Simulation summary

We ran r2SCAN meta-GGA on the (010) surface of FeAuB (Cmcm, orthorhombic) and found that its r²SCAN adsorption energy of F is 0.48 eV. When the (11-20) surface of Sc3TiAs4 (R-3m, rhombohedral) is calculated with r2SCAN meta-GGA (remark: on (11−20), next to As, Sc and Ti), the r²SCAN barrier height ΔE‡ for dissociating adsorbed H2 is 0.25 eV, the transition-state energy E_TS for dissociative adsorption of H2 (r²SCAN) is -0.04 eV and the adsorption energy ΔE_ads of H2 dissociated into neighboring fragments, calculated with r2SCAN is -0.25 eV. We ran r2SCAN meta-GGA on FeCo11 (P-62m, hexagonal) and found that its G-modulus is 50 GPa and its modulus of elasticity is 140 GPa. When the (10-14) surface of KScSe2 (R-3m, rhombohedral) is calculated with r2SCAN meta-GGA, the E_vac − E_VBM is 4.8 eV. We ran r²SCAN+rVV10 on La3SbTe3 (P2_13, cubic) and found that its ρ is 6.79 g/cm^3, its decomposition energy ΔE_d (compound minus competing phases) is -17 meV per atom and its cohesive energy of the solid is 5.09 eV/atom. When MnCo10Ga9 (I4/m, tetragonal) is calculated with r2SCAN meta-GGA (remark: the magnetic order is undecided), the net spin moment is 0.3 μ_B/atom. We ran r²SCAN+rVV10 on Hf16Ta4TlC16Sb8 (C2/m, monoclinic) and found that its ΔE_f is -0.8 eV/atom. We ran r2SCAN meta-GGA on SrRh (I41/amd) (remark: the magnetic order is undecided) and found that its highest magnetic moment on any atom is 0.31 μ_B, its μ_0M_s is 0.06 T, its absolute spin polarisation at the Fermi level is 16 % and its ferromagnetic stabilization energy relative to the lowest competing magnetic order is 1 meV per magnetic atom. We ran r2SCAN meta-GGA on Mg2GeO4 (P4_122, tetragonal) and found that its theoretical energy band gap is 4.6 eV. In experiments on Mg2GeO4 (spinel, Fd-3m), the optical gap is 5.1 eV (film, spectroscopic ellipsometry). When HgSe (Pa-3, cubic) is calculated with HSE06 hybrid DFT, the theoretical energy band gap is 0.0 eV. Experiment gives HgSe (F-43m) a band gap of 0.0 eV (zero-gap material). We ran r2SCAN meta-GGA on Pa3AsN4 (R-3m, rhombohedral) and found that its bulk modulus B is 181 GPa. When CsIn3Br6 (Pnnm, orthorhombic) is calculated with r²SCAN+rVV10, the ρ is 4.48 g/cm^3, the decomposition energy ΔE_d (compound minus competing phases) is 50 meV per atom and the cohesive energy of the solid is 2.86 eV/atom. When Y2WO6 (P321, trigonal) is calculated with r2SCAN meta-GGA, the cell volume per atom is 13 A^3/atom. Measurements on Y2WO6 (P212121) find a volume of 12.98 Å³/atom (diffraction). We ran HSE06 hybrid DFT on alpha-quartz GeO2 and found that its cell volume per atom is 14 A^3/atom. In experiments on it, the volume is 13.53 Å³/atom (diffraction). When NiGaSb (F-43m, cubic) is calculated with r2SCAN meta-GGA, the net spin moment is 0.0 μ_B/atom. When Be31InPTe31 (P1, triclinic) is calculated with HSE06 hybrid DFT, the theoretical energy band gap is 2.6 eV.